Calculated properties

compound & space group & system & functional & remark & maximum zone-center phonon frequency (no LO-TO splitting) [cm⁻¹] & measured \\
\hline
SrSnS3 & Pnma & - & PBEsol & without LO-TO splitting & 322 & - \\
CuAuCa2P2 & P-6m2, no. 187 & biaxially strained by -0.5% in the (10-10) plane & SevenNet-0 (machine-learned potential) & without LO-TO splitting & 311 & - \\
Be3Mg2STe4 & R3m, no. 160 & - & PET-OMat-S (machine-learned potential) & without LO-TO splitting & 580 & - \\
Zn5S3Se2 & R-3m & - & r²SCAN & without LO-TO splitting & 293 & - \\
cesium hexafluoroaurate(V) (CsAuF6) & R-3m, no. 166 & biaxially strained by +1% in the (0001) plane & HSE06 & without LO-TO splitting & 640 & unstrained CsAuF6 (R-3): highest zone-centre phonon 640 cm⁻¹ (powder, infrared absorption) \\
Ti5MoN6 & P-62m & - & PBEsol & without LO-TO splitting & 645 & - \\
CdMgSSe & Pmm2, no. 25 & biaxially strained by +1.6% in the (010) plane & PBEsol & without LO-TO splitting & 318 & - \\
Nb4AsP3 & Pmm2 & -1.5% biaxial strain in the (001) plane & HSE06 & without LO-TO splitting & 401 & - \\
AlGaInP3 & Imm2, no. 44 & - & GFN1-xTB (tight binding) & without LO-TO splitting & 380 & - \\
Zn3CdBe4Te8 & P3m1, no. 156 & - & r²SCAN & without LO-TO splitting & 483 & - \\
Pb3Zn3Se5Te & P3m1, no. 156 & - & PET-OMAD-S (machine-learned potential) & without LO-TO splitting & 214 & - \\
Sn7S3Se4 & R3m, no. 160 & - & PET-OMAD-S (machine-learned potential) & without LO-TO splitting & 207 & - \\
Cd4Sr & I4/mmm, no. 139 & - & PBEsol & without LO-TO splitting & 153 & - \\
ZrHfCa2SbP3 & Pm, no. 6 & biaxially strained by +1% in the (001) plane & r²SCAN & without LO-TO splitting & 310 & - \\
nickel trialuminide (NiAl3) & C2/m, no. 12 & - & PBEsol & without LO-TO splitting & 396 & - \\
V2TiTa3C6 & P3m1, no. 156 & - & PBEsol & without LO-TO splitting & 711 & - \\